Computed values

trigonal MoTiSiC₃ in P3m1, no. 156 by DFT-PBEsol -> formation energy 0.1 eV per atom
orthorhombic Al₂GaBSb₄ in Amm2, no. 38 by hybrid DFT (HSE06) -> computed band gap E_g 0.3 eV
Hf3PdAg2 in P4/mmm by DFT-PBEsol -> mean atomic volume 19 Å³ per atom
hexagonal zinc selenide (ZnSe) in P6₃/mmc, no. 194 by DFT (LDA) -> mean atomic volume 18 Å³ per atom; vs experiment: ZnSe (F-43m): volume = 22.76 Å³/atom (diffraction)